At the DFT-PBEsol level, a sheet of MoNbSe$_2$Te$_2$ (ε$_{biax}$ = +1.5% in plane) shows an average DOS within approximately ±0.2 eV of the Fermi level of 0.481 states/eV per atom, an elastic strain energy of 3.577 meV atom⁻¹ and a mean normal membrane stress (tension positive) of 1.257 N/m.

At the MACE-MPA-0 (machine-learned potential) level, Hf$_2$Ba$_2$Se$_3$Te$_3$ (space group P-6m2) (remark: without LO-TO splitting) shows a top zone-centre optical mode of 188 cm⁻¹.

At the DFT-r2SCAN level, AlGa$_4$AsPSb$_3$ (space group Cm) (+3% uniaxial strain parallel to [001]) shows a computed E$_g$ (direct) of 0.578 eV.

At the DFT-PBEsol level, MnFe$_3$ (space group P4/mmm) shows an average DOS within approximately ±0.2 eV of the Fermi level of 1.120 states/eV per atom, a mean Fermi velocity ⟨v$_F$⟩ of 2.730 10⁵ m/s, a spin polarization P close to the Fermi level of 47.66 % and a largest local spin magnetic moment μ$_{spin}$ of 2.042 μ_B.

At the PBE0 level, 4H-Si (space group P63/mmc) (+3% biaxial strain in the (11-20) plane) shows a computed VBM–CBM gap of 1.57 eV. In the lab, unstrained Si (phase not stated) shows a band gap of 1.17 eV (minimum gap).

At the DFT (LDA) level, VTa$_2$C$_3$ (space group I4/mmm) ((001) biaxial strain, ε = -0.75%) shows an average DOS within approximately ±0.2 eV of the Fermi level of 0.374 states/eV per atom, an elastic strain energy of 3.088 meV atom⁻¹ and a mean in-plane stress (negative in compression) of -6.868 GPa.

At the PET-OMat-S (machine-learned potential) level, PtCoRuSi$_6$ (space group P-3m1) (P-3m1 configuration, 0% heteroatomic pairs) shows an E − E(P3m1 ordering) of 15.66 meV atom⁻¹.

According to DFT-PBEsol, ReZnSr$_2$O$_6$ (space group Fm-3m) has an E$_f$ of -2.39 eV per atom.

At the DFT-PBEsol level, RuCr2Pd (space group P4/mmm) shows a calculated density of 9.626 g/cc, an average nearest-neighbor distance of 2.584 angstrom, a lattice parameter a of 3.040 angstrom, a c lattice constant of 5.815 angstrom and a ⟨d$_{NN}$⟩ (Cr site, 14-fold coordination) of 2.767 angstrom.

At the rev-vdW-DF2 level, CdCl2-type NiCl2 (space group R-3m) shows a lattice parameter a of 3.449 angstrom, a c lattice constant of 16.96 angstrom, a calculated density of 3.695 g/cc, an average nearest-neighbor distance of 2.384 angstrom and a minimum pair distance r$_{min}$ around Ni sites of 2.384 angstrom. Measurements on it find a = 3.481, c = 17.3 Å (CdCl2 type, 298 K) and a density of 3.6 g/cm³.

According to CHGNet 0.3.0 (machine-learned potential), hcp Al has a volume of 16.6 Å3/atom. Experiment gives Al (Fm-3m) a volume of 16.41 Å³/atom (diffraction).

According to WC, Ni$_2$Pd$_2$GeSi$_3$ (space group Pm) has an E$_f$ of -0.46 eV per atom.

According to DFT-PBE, Co3Ag2Cu (space group P3m1) has a lattice parameter a of 2.672 angstrom, a c lattice constant of 26.21 angstrom, a calculated density of 9.342 g/cc, an average nearest-neighbor distance of 2.557 angstrom, a minimum first-shell distance around Ag of 2.672 angstrom and a distance from Ag to its farthest first-shell neighbor of 2.800 angstrom.

According to PBE+D3(BJ), Ga$_3$P$_2$Sb (space group P3m1) has an E$_f$ of -0.23 eV per atom.

At the DFT-r2SCAN level, GaIn$_4$As$_5$ (space group Imm2) (sheared by +1.5% between the [010] and [100] axes) shows an elastic strain energy of 0.408 meV atom⁻¹ and a tangential stress of 0.316 GPa.

According to DFT-PBE, Sr3SiSe (space group P3m1) has a volume of 35.5 Å3/atom.

At the DFT-HSE06 level, anatase (TiO$_2$) ((001) biaxial strain, ε = +1%) shows a computed E$_g$ (direct) of 3.945 eV. As measured, unstrained TiO2 (anatase, I41/amd) has a smallest direct gap of 3.98 eV (experiment quoted from earlier work).

At the PBE0@PBE level, Y$_5$GaN$_6$ (space group Cm) shows a computed E$_g$ (direct) of 2.621 eV.

At the DFT-r2SCAN level, ZrN (space group P6$_3$/mmc) (-1% uniaxial strain parallel to [1-100]) shows an average DOS within approximately ±0.2 eV of the Fermi level of 0.266 states/eV per atom, an elastic strain energy of 1.783 meV atom⁻¹ and a longitudinal stress in uniaxial tension (+) or compression (−) of -4.508 GPa.

According to HSE06@PBE, wurtzite MgTe ((0001) biaxial strain, ε = -0.75%) has a computed E$_g$ (direct) of 3.150 eV. In the lab, unstrained MgTe (β, wurtzite, P63mc) shows a band gap of 3.49 eV (direct).

According to rSCAN, Pt$_3$Y (space group Pm-3m) (at the lattice parameters of ScPt$_3$) has an average DOS within approximately ±0.2 eV of the Fermi level of 0.573 states/eV per atom and a mean Fermi velocity ⟨v$_F$⟩ of 4.671 10⁵ m/s.

According to SevenNet-0 (machine-learned potential), GaLiSSe (space group I2$_1$2$_1$2$_1$) (remark: without LO-TO splitting) has a top zone-centre optical mode of 296 cm⁻¹.

According to PET-OMat-S (machine-learned potential), InAgCd$_2$ (space group F-43m) has a volume of 22.4 Å3/atom.

At the DFT-PBE level, V$_4$HCl (space group P-1) shows an E$_f$ of 0.07 eV per atom.